1. brunogeierite (GeFe2O4): PBE+U highest spin magnetic moment among all atomic sites 3.576 Bohr magnetons [lab value: ordered moment 3 μB (for Fe, give or take 0.1, in a non-coplanar order with six propagation vectors, by neutron diffraction, on a single crystal)]
2. PbBi (P2_1/m, No. 11), (010) facet, 17.9 Å thick: PBEsol calculated band gap 0.0 eV
3. PdNiGeSi (Pmn2_1, No. 31), (010) facet, 17.2 Å thick: MACE-MPA-0 (machine-learned potential) surface energy 1.2 J m-2
4. Ni (Fm-3m), neutral Ni interstitial, 27-atom cell, from the pure elements: SevenNet-0 (machine-learned potential) formation energy 4.7 eV
5. CoZn (P6/mmm, No. 191), (10-10) facet, 15.5 Å thick: PBE average nearest-neighbor distance ⟨dNN⟩ 2.453 Å, z_max − z_min of the slab's atomic positions 13.72 Å, separation of the closest pair of atoms 2.394 Å
6. LiCa2Mg2B3N6 (Fmmm): PBEsol mean high-frequency relative permittivity 4.672, long-wavelength index of refraction (isotropic average) 2.162
7. Mg2PCl (P3m1, No. 156), neutral missing magnesium atom (VMg) (4-fold site), simulation box of 36 atoms: PBE (remark: doubtful) total spin moment ms of the cell 0.214 Bohr magnetons, highest spin magnetic moment among all atomic sites 0.025 Bohr magnetons
8. Hg2AsI (R3m, No. 160): LDA a-axis lattice constant 4.436 Å, c-axis length 22.33 Å, theoretical density 7.892 g/cc, average nearest-neighbor distance ⟨dNN⟩ 2.639 Å, separation of the closest pair of atoms 2.503 Å
9. Hf4AgZnAl6 (C2/m, No. 12): PBE average DOS within approximately ±0.4 eV of the Fermi level 0.560 states/eV per atom
10. Pd (Fm-3m): PBEsol (remark: doubtful: the average over energy may be far from the value at the Fermi level itself, and can even change the other way) average DOS within approximately ±0.4 eV of the Fermi level 1.653 states/eV per atom
11. rutile germania, neutral missing oxygen atom (VO), simulation box of 24 atoms: LDA calculated maximum bandgap in the neighbourhood of the Fermi energy 1.235 eV, calculated E_LUMO − E_HOMO 1.235 eV [lab value: undoped GeO2 (rutile, P42/mnm): band gap 4.6 eV (single crystal, spectroscopic ellipsometry)]
12. ordered Ge0.5Si0.5O2 (I4_1md, No. 109), (110) facet, 8.6 Å thick: r2SCAN+rVV10 conduction band minimum below the vacuum level 5.0 eV
13. GeSn2S3Se3 (Cm, No. 8): r2SCAN+rVV10 electron effective mass m* 0.38 mₑ
14. ordered RuP0.5Sb0.5 (Pmn2_1, No. 31), (010) facet, 12.9 Å thick: PBE average nearest-neighbor distance ⟨dNN⟩ 2.422 Å, z_max − z_min of the slab's atomic positions 12.23 Å, separation of the closest pair of atoms 2.306 Å
15. tantalum diarsenide (C2/m, No. 12): PBEsol cell volume per atom 18 Å^3/atom
16. NbW3S2Se6 (P3m1, No. 156): r2SCAN+D3(BJ) average DOS within approximately ±0.4 eV of the Fermi level 0.217 states/eV per atom
17. Na2PbO2 (P212121), (010) surface, 13.5 Å film: PBE conduction band minimum below the vacuum level 1.4 eV
18. B19 Mg0.5Cd0.5, (110) facet, 8.2 Å thick: r2SCAN calculated band gap 0.0 eV
19. Hf2ZrTi2N5 (R-3m, No. 166): PBEsol a-axis lattice constant 3.120 Å, c-axis length 37.90 Å
20. fcc rhodium metal, (111) facet, 10.9 Å thick: PBE N(EF) 1.692 states/eV per atom
21. α-PbO2-type tin dioxide, (001) facet, 5.3 Å thick: PBEsol average nearest-neighbor distance ⟨dNN⟩ 2.000 Å, z_max − z_min of the slab's atomic positions 4.350 Å, separation of the closest pair of atoms 1.971 Å
22. tantala (Cmmm, No. 65), (010) facet, 13.0 Å thick: PBEsol ionisation energy 5.6 eV
23. ordered Ga0.5Al0.5N (P4/mmm, No. 123), neutral missing gallium atom (VGa), biaxially strained by +0.8% in the (001) plane, cell of 32 atoms: r2SCAN+D3(BJ) highest spin magnetic moment among all atomic sites 0.201 Bohr magnetons
24. MgZnSSe (P3m1, No. 156), neutral native magnesium interstitial (Mg_i), 48-atom supercell, referenced to the pure elements: PBEsol formation energy 1.1 eV
25. ThCu2Si2 (P4/nmm, No. 129), (100) facet, 8.2 Å thick: r2SCAN average nearest-neighbor distance ⟨dNN⟩ 2.500 Å, z_max − z_min of the slab's atomic positions 6.381 Å, separation of the closest pair of atoms 2.340 Å
26. WZ aluminum arsenide, (10-10) facet, 13.9 Å thick: PBEsol ionisation energy 5.4 eV [lab value: AlAs (F-43m): ionisation energy 6 eV]
27. VTaC2 (P-6, No. 174): PBEsol a-axis lattice constant 5.146 Å, c-axis length 5.799 Å, theoretical density 9.586 g/cc, average nearest-neighbor distance ⟨dNN⟩ 2.041 Å, mean separation ⟨d⟩ between tantalum and its 6 closest neighbors 2.186 Å
28. orthorhombic CaCl2 (Pnnm), Sb substituting for Ca, 25% Sb: r2SCAN a-axis lattice constant 6.189 Å, b-axis length 6.910 Å, c-axis length 4.080 Å, average nearest-neighbor distance at the 6-coordinate dopant site 2.879 Å, relative change in volume per atom 3.520 %
29. zinc-blende indium antimonide (F-43m, No. 216), (110) facet, 13.7 Å thick: PBE ionisation energy 4.4 eV [lab value: ionisation energy 4.77 eV (single crystal, (110) face, 300 K, p-type, 5e14 cm-3, photoelectric emission)]
30. CdZn4S4Te (Cm), Al substituting for Zn (site 2 of 4), 1 in 12: PW91 calculated maximum bandgap in the neighbourhood of the Fermi energy 0.316 eV, calculated E_LUMO − E_HOMO 0.000 eV
31. thallium bismuth telluride, (11-20)-oriented film, ~11 Å thick, outermost Bi replaced by Sb: PBE conduction band minimum below the vacuum level 4.2 eV
32. PtFe, (110)-oriented film, ~8 Å thick, outermost Fe replaced by Ru: PBEsol magnetic moment 0.8 Bohr magnetons per atom